DFT results

Stillinger-Weber (force field) gives Zn$_5$S$_3$Te$_2$ (No. 119) a compression modulus of 86 GPa.
HISS predicts that Li$_2$Al$_2$SeS$_3$ (No. 5) has a compression modulus of 49 GPa.
SevenNet-0 (machine-learned potential) predicts that Ti4Cd3 (P6/mmm) has a compression modulus of 104 GPa.
HSE06 hybrid DFT predicts that CaSc$_2$Rh$_3$ (No. 123) has a compression modulus of 112 GPa.
PBEsol+SOC gives AuSnBi (No. 216) a compression modulus of 72 GPa.
DFT (PBEsol) predicts that Cs$_3$AuSeS (No. 161) has a compression modulus of 16 GPa.
DFT (PBEsol) gives CsRb$_2$K$_3$TeS$_2$Se$_3$ (No. 1) a compression modulus of 16 GPa.
DFT (PBEsol) predicts that V$_2$TiMoSi$_4$ (No. 25) has a compression modulus of 179 GPa.
r2SCAN meta-GGA gives In3Al2GaN6 (C2/m) a compression modulus of 219 GPa.
DFT (PBEsol) gives In$_7$P$_2$As$_3$Sb$_2$ (No. 160) a compression modulus of 53 GPa.
PBEsol+U+D3(BJ)-ATM gives Cd$_6$ZrO$_8$ (No. 225) a compression modulus of 132 GPa.
SevenNet-l3i5+D3(BJ) (machine-learned potential) predicts that AsPO$_2$F$_6$ (No. 2) has a compression modulus of 11 GPa.
DFT (PBEsol) predicts that ScNbP$_2$ (No. 166) has a compression modulus of 141 GPa.
DFT (PBEsol) predicts that Ba4Mg3ZnAl2 (Cm) has a compression modulus of 23 GPa.
PET-MAD-S 1.6 (machine-learned potential) gives Cu$_2$In$_2$SSe$_3$ (No. 5) a compression modulus of 60 GPa.
HSE06 hybrid DFT predicts that Ni$_2$PtPd (No. 123) has a compression modulus of 174 GPa.
PET-OMAD-S (machine-learned potential) predicts that Sr$_2$Ca$_2$Zn$_2$P$_2$BiSb (No. 8) has a compression modulus of 41 GPa.
DFT (PBEsol) predicts that HfTi$_5$C$_6$ (No. 164) has a compression modulus of 262 GPa.
DFT (PBEsol) predicts that Ag$_2$CuSn (No. 123) has a compression modulus of 109 GPa.
rVV10 gives Bi$_3$SbTe$_4$S$_2$ (No. 6) a compression modulus of 34 GPa.
rVV10 gives ZrP$_2$O$_6$F$_2$ (No. 164) a compression modulus of 38 GPa.
PET-OMat-S (machine-learned potential) gives Na$_2$Au$_2$Ba$_2$Te$_3$Se (No. 1) a compression modulus of 23 GPa.
r2SCAN+rVV10 predicts that W4STe7 (P3m1) has a compression modulus of 43 GPa.
rVV10 predicts that PtSeSO$_8$ (No. 8) (remark: doubtful: it relaxed to a cell whose proportions differ from the given one's by over 8%) has a compression modulus of 21 GPa.
DFT (PBEsol) predicts that Zr$_3$Se$_2$S (No. 155) has a compression modulus of 138 GPa.
DFT (PBEsol) predicts that Ba$_2$Zn$_2$Sb$_2$O (No. 194) has a compression modulus of 51 GPa.
SevenNet-0 (machine-learned potential) gives TiNi$_4$Cu (No. 216) a compression modulus of 183 GPa.
DFT (PBEsol) gives Hf$_2$RuN$_3$ (No. 71) a compression modulus of 290 GPa.
DFT (PBEsol) predicts that Mg$_2$GeS$_4$ (No. 227) has a compression modulus of 75 GPa.
r2SCAN meta-GGA gives MgTaCu$_2$ (No. 47) a compression modulus of 118 GPa.
HSE06 hybrid DFT predicts that TiNiP (No. 194) has a compression modulus of 190 GPa.
DFT (PBEsol) predicts that rhombohedral SnTe has a compression modulus of 45 GPa. Experiment gives SnTe (Fm-3m) a bulk modulus of 37.8 GPa (isotropic average of measured elastic constants).